First-principles data

DFT (PBE) run on theta-tantalum(III) nitride (P-6m2) finished: bulk modulus B_0 = 338 GPa; vs measured: bulk modulus = 369 GPa (powder, synchrotron XRD in a diamond anvil cell to 41 GPa)
DFT (PBEsol) run on GaInHgTe4 (I-4) finished: bulk modulus B_0 = 30 GPa
DFT (PBEsol) run on Sn2SiGeO8 (Immm) finished: bulk modulus B_0 = 225 GPa
PET-MAD-S 1.6 (machine-learned potential) run on W2NbTa (P2/m) finished: bulk modulus B_0 = 184 GPa
DFT (PBEsol) run on Zn3SSeTe (P3m1) finished: bulk modulus B_0 = 63 GPa
r2SCAN meta-GGA run on tungsten diphosphide (WP2) (P-6m2) finished: bulk modulus B_0 = 160 GPa; vs measured: WP2 (Cmc21): bulk modulus = 234 GPa (equation-of-state fit to compression data)
PET-MAD-S 1.6+D3(BJ) (machine-learned potential) run on Ga6Te4SeS (Cm) finished: bulk modulus B_0 = 21 GPa
PET-MAD-S 1.6 (machine-learned potential) run on CdMgSi2As4 (I-4) finished: bulk modulus B_0 = 62 GPa
MACE-MPA-0+D3(BJ) (machine-learned potential) run on Mg3SeO6 (R-3) finished: bulk modulus B_0 = 141 GPa
PET-OMat-S+D3(BJ) (machine-learned potential) run on LaAsI6 (R3) finished: bulk modulus B_0 = 11 GPa
PET-OMat-S (machine-learned potential) run on InAgY (I4mm) finished: bulk modulus B_0 = 60 GPa
DFT (PBE) run on Zn2CuY (Fm-3m) finished: bulk modulus B_0 = 77 GPa
DFT (PBE) run on rock-salt zirconium(IV) carbide finished: bulk modulus B_0 = 223 GPa; vs measured: bulk modulus = 206 GPa (298 K)
PET-OMat-S (machine-learned potential) run on Zr2Ti3N5 (C2/m) finished: bulk modulus B_0 = 249 GPa
MACE-MPA-0 (machine-learned potential) run on WHfN2 (P-6) finished: bulk modulus B_0 = 242 GPa
rigid-ion Morse (force field) run on Li4Si3GeO10 (P1) finished: bulk modulus B_0 = 73 GPa
rigid-ion Morse (force field) run on SnTi2O6 (C222) finished: bulk modulus B_0 = 83 GPa
PET-MAD-S 1.6 (machine-learned potential) run on Mg2Cd2S3Te (Pm) finished: bulk modulus B_0 = 52 GPa
MACE-MPA-0+D3(BJ) (machine-learned potential) run on Ga2InScO6 (Cm) finished: bulk modulus B_0 = 111 GPa
SevenNet-l3i5 (machine-learned potential) run on NiCoFe2 (Pmmm) finished: bulk modulus B_0 = 220 GPa
MACE-MPA-0 (machine-learned potential) run on RuAlBiTiO6 (R3) finished: bulk modulus B_0 = 165 GPa
rigid-ion Morse (force field) run on ZnMgGe4O10 (Amm2) finished: bulk modulus B_0 = 186 GPa
MACE-MPA-0 (machine-learned potential) run on TaNbP2 (P-6m2) finished: bulk modulus B_0 = 187 GPa
SevenNet-l3i5 (machine-learned potential) run on Al3Nb3N8 (Pm) finished: bulk modulus B_0 = 117 GPa
DFT (PBEsol) run on AlCu2Ag2 (I4mm) finished: bulk modulus B_0 = 129 GPa
MACE-MPA-0+D3(BJ) (machine-learned potential) run on K5Ca2P3 (I4/mmm) finished: bulk modulus B_0 = 27 GPa
DFT (PBE) run on SnSi2Ge3 (Imm2) finished: bulk modulus B_0 = 61 GPa
DFT (PBEsol) run on ZrHf3Si4Se2S2 (I4mm) finished: bulk modulus B_0 = 126 GPa
MACE-MPA-0 (machine-learned potential) run on BiSb3Se2Te4 (Cm) finished: bulk modulus B_0 = 18 GPa
DFT (PBEsol) run on Li2NaSb (P63mc) finished: bulk modulus B_0 = 26 GPa
PET-OMat-S (machine-learned potential) run on In3AlP2As2 (Pm) finished: bulk modulus B_0 = 57 GPa
PET-OMat-S (machine-learned potential) run on Sn2Mn3V2Ta (Amm2) finished: bulk modulus B_0 = 99 GPa